{"compound": "GaP", "space_group": "R-3m", "system": "under biaxial strain of +0.5% in the (11-20) plane", "method": "DFT (PBEsol)", "atomic volume [Å3/atom]": 20.3, "measured": "unstrained GaP (F-43m): volume 20.24 Å³/atom (diffraction)"}
{"compound": "Sr2HfSnO6", "space_group": "P4/m", "system": "pressurized to 4 GPa", "method": "RPBE", "atomic volume [Å3/atom]": 13.8}
{"compound": "ordered Hf0.25Zr0.5Ti0.25O2", "space_group": "Cmm2", "system": "under biaxial strain of -3% in the (001) plane", "method": "DFT (PBEsol)", "atomic volume [Å3/atom]": 11.6}
{"compound": "PbZnSSe", "space_group": "Pmm2", "method": "DFT (PBE)", "atomic volume [Å3/atom]": 26.6}